Simulation summary

| Compound | Space group | System | Theory | Remark | Result | lab value |
|---|---|---|---|---|---|---|
| zinc-blende magnesium telluride | - | - | SOGGA11 | - | calculated electronic band gap 3.19 eV | band gap 3.6 eV |
| CuAuPt$_{2}$ | #99 | - | HSE06 | - | calculated electronic band gap 0.00 eV | - |
| Rh$_{6}$Gd$_{2}$BC | #225 | - | MACE-MPA-0 (machine-learned potential) | - | polycrystalline longitudinal elastic wave velocity v$_{l}$ 5.026 km s⁻¹; v$_{t}$ (polycrystal) 2.510 km s⁻¹; elastic Debye temperature θ$_{D}$ 341.0 K | - |
| Hg$_{6}$SeTe$_{5}$ | #25 | - | TASK | - | calculated electronic band gap 0.00 eV | - |
| BiAu$_{3}$La$_{3}$SbPH$_{3}$ | #146 | - | r2SCAN | - | volume 20.4 Å3/atom | - |
| IrTa$_{3}$ | #223 | - | r2SCAN | - | isotropic Poisson ratio (VRH) 0.279; polycrystalline longitudinal elastic wave velocity v$_{l}$ 4.958 km s⁻¹; v$_{t}$ (polycrystal) 2.746 km s⁻¹; elastic Debye temperature θ$_{D}$ 354.0 K | - |
| RuNbGe | #187 | - | PET-OMAD-S (machine-learned potential) | - | volume 15.1 Å3/atom | - |
| Co$_{5}$Rh | #123 | - | r²SCAN+rVV10 | - | E$_{form}$ 0.01 eV atom⁻¹ | - |
| Y3Zr | Pm-3m | - | HSE06 | - | D(E) averaged from about 0.2 eV below to about 0.2 eV above E$_{F}$ 1.251 states/eV per atom; average Fermi velocity 2.660 10⁵ m/s | - |
| CaAgIn | I4/mmm | - | PBEsol | - | bulk modulus B 46 GPa | - |
| GaPd$_{6}$Nb | #123 | in the NbNi$_{6}$Ga lattice | r2SCAN | - | D(E) averaged from about 0.2 eV below to about 0.2 eV above E$_{F}$ 0.178 states/eV per atom | - |
| hexagonal delafossite CuYO$_{2}$ | - | at 5 gigapascals | HSE06 | - | calculated smallest direct gap 4.227 eV | - |
| PtIn2 | I4/mcm | on the lattice of RhIn2 | N12 | - | calculated electronic band gap 0.00 eV | - |
| NiRu | #129 | - | r2SCAN | - | calculated electronic band gap 0.00 eV | - |
| RuNiZr$_{4}$ | #97 | - | mBEEF | - | calculated electronic band gap 0.00 eV | - |
| W2CrSe4Te2 | P3m1 | -2.4% uniaxial strain along [0001] | GW (G0W0@HSE06) | not the ground state; doubtful: the differences between the cells may be largely numerical noise or rounding | calculated electronic band gap 0.96 eV | - |
| ZnMg$_{5}$S$_{2}$Se$_{2}$Te$_{2}$ | #1 | - | PET-OMAD-S (machine-learned potential) | without LO-TO splitting | maximum zone-center phonon frequency (no LO-TO splitting) 333 cm-1 | - |
| thortveitite (scandium disilicate) | - | uniaxial strain ε = +0.5% along [001] | HSE06 | - | calculated electronic band gap 6.38 eV | - |
| Sn$_{2}$Zn$_{4}$TeSe$_{5}$ | #12 | - | r2SCAN | - | volume 22.3 Å3/atom | - |
| Ir$_{2}$CaBaN$_{2}$ | #115 | - | r²SCAN+SOC | - | E$_{form}$ -0.70 eV atom⁻¹ | - |
| AlCuTi$_{4}$N$_{2}$ | #187 | - | r2SCAN | - | room-temperature resistivity 47.4 uOhm cm | - |
| Al$_{2}$Ta | #129 | - | r2SCAN | - | D$_{calc}$ 7.433 g/cm3; mean nearest-neighbour distance 2.661 Å; lattice constant a 3.396 Å; lattice constant c 9.098 Å; mean radius of the first coordination shell around the aluminum site 2.737 Å | - |
| Ir$_{3}$MoTi$_{4}$ | #139 | - | PBEsol | - | stiffness matrix element C33 402.9 GPa; stiffness matrix element C44 100.5 GPa; isotropic Poisson ratio (VRH) 0.342; polycrystalline longitudinal elastic wave velocity v$_{l}$ 5.334 km s⁻¹; v$_{t}$ (polycrystal) 2.612 km s⁻¹; elastic Debye temperature θ$_{D}$ 357.0 K | - |
| PtRhRuNb | #47 | in the MoRuRhPt lattice | LDA (VWN) | - | D(E) averaged from about 0.2 eV below to about 0.2 eV above E$_{F}$ 0.526 states/eV per atom; average Fermi velocity 5.349 10⁵ m/s | - |
| Li$_{2}$KCsCl$_{4}$ | #65 | - | HSE06 | - | volume 30.1 Å3/atom | - |
| CuPt$_{3}$ | #139 | in the Co$_{3}$Cu lattice | EAM (force field) | without LO-TO splitting | maximum zone-center phonon frequency (no LO-TO splitting) 279 cm-1 | - |
| Sc$_{3}$As$_{2}$S | #71 | -3% biaxial (100) strain at constant perpendicular cell length | MS0 | doubtful: the average over energy may be far from the value at the Fermi level itself, and can even change the other way | D(E) averaged from about 0.2 eV below to about 0.2 eV above E$_{F}$ 0.262 states/eV per atom | - |
| diiron silicide | #164 | - | HISS | - | magnetic moment 1.68 μB/atom | - |
| NbHf$_{2}$C$_{3}$ | #164 | - | HSE06 | - | frequency of the lowest Γ-point optical mode (negative values denote imaginary frequencies) 120.2 cm-1 | - |
| Ti2NbMoN2 | Imm2 | - | PET-OMAD-S (machine-learned potential) | - | frequency of the lowest Γ-point optical mode (negative values denote imaginary frequencies) 144.0 cm-1 | - |
| BiYNa$_{2}$Te$_{4}$ | #10 | +1% (100) biaxial strain | r2SCAN | - | static dielectric constant κ 25.8 | - |
| Co3Al2Ge2 | Immm | - | r2SCAN | - | D(E) averaged from about 0.2 eV below to about 0.2 eV above E$_{F}$ 0.412 states/eV per atom | - |